DFT results

hexagonal CdSe by DFT-PBE -> theoretical smallest direct gap 0.549 eV [lab value: band gap = 1.8 eV (0 K)]
Ti$_{2}$PbCaO$_{6}$ [P4/mmm] by DFT-r2SCAN -> theoretical smallest direct gap 2.474 eV
TiSF2 [P4/mmm], on the lattice of HfSF2 by DFT-HSE06 -> theoretical smallest direct gap 0.672 eV
SnGeHf2O6, sheet, +0.5% biaxial strain in its plane by PBE0@PBE -> theoretical smallest direct gap 5.413 eV
AlGa$_{2}$InO$_{6}$ [Cm], under 12 GPa by HSE06@PBE -> theoretical smallest direct gap 4.222 eV
alpha-PbCsI$_{3}$ by PBE+D3 -> theoretical smallest direct gap 1.086 eV
ordered Sn$_{0.0625}$Si$_{0.4375}$Ge$_{0.5}$ [Cm], +2.4% (100) biaxial strain by GFN1-xTB (tight binding) -> theoretical smallest direct gap 0.414 eV
AsNbO4 [Cmmm] by DFT-PBEsol (remark: doubtful: the gap is so narrow that the bands may be crossed or inverted) -> theoretical smallest direct gap 0.347 eV
hexagonal La$_{2}$O$_{2}$S, +2.4% biaxial (10$\bar{1}$0) strain at constant perpendicular cell length by HSE06@PBE -> theoretical smallest direct gap 4.623 eV
CrSe$_{2}$ [P6$_{3}$/mmc] by PBE0 -> theoretical smallest direct gap 1.902 eV [lab value: CrSe2 (1H (trigonal prismatic) monolayer, P63/mmc): band gap = 0.75 eV (monolayer, film, nanostructure, scanning tunneling spectroscopy)]
BiSbTe$_{3}$, two-dimensional crystal by DFT-PBE -> theoretical smallest direct gap 1.000 eV
TaYO$_{4}$ [P$\bar{4}$m2] by DFT-PBEsol -> theoretical smallest direct gap 2.790 eV [lab value: TaYO4 (C2/c): optical gap = 5.0 eV (single crystal, absorption edge from Tauc plots of polarized transmittance)]
GeTiO$_{4}$ [P$\bar{4}$m2], at the lattice parameters of GeSnO$_{4}$ by B3LYP -> theoretical smallest direct gap 3.452 eV
InScYN$_{3}$ [C2/m] by DFT-HSE06 -> theoretical smallest direct gap 2.621 eV
ordered Ge$_{0.25}$Si$_{0.75}$O$_{2}$ [Immm], [010]–[100] shear strain: +2.25% by DFT-PBEsol -> theoretical smallest direct gap 3.809 eV
SnGe3O7 [C2] by SCAN -> theoretical smallest direct gap 2.504 eV
AlInPSb [Pmm2], +1.5% (010) biaxial strain by DFT-PBE -> theoretical smallest direct gap 0.234 eV
CdB$_{2}$HfO$_{6}$ [R$\bar{3}$], under 1.5 GPa by DFT-PBEsol -> theoretical smallest direct gap 4.546 eV
orthorhombic MgSiN$_{2}$ [Pna2$_{1}$], +2% (010) biaxial strain by HSE06@PBE -> theoretical smallest direct gap 5.645 eV [lab value: MgSiN2 (Pna21): smallest direct gap = 6.35 eV (film, optical transmittance)]
Na4SiGeO6 [Cm] by PBEsol0 -> theoretical smallest direct gap 5.867 eV
Cd$_{3}$S$_{2}$Se [P3m1] by HSE06@PBE -> theoretical smallest direct gap 1.579 eV
Al$_{5}$BN$_{6}$ [P3m1] by DFT-PBE -> theoretical smallest direct gap 4.063 eV
AlNbO4 [P-4m2], at 5 GPa by optB86b-vdW -> theoretical smallest direct gap 2.306 eV
RbGeI3 [Pm-3m] by DFT (LDA) -> theoretical smallest direct gap 0.209 eV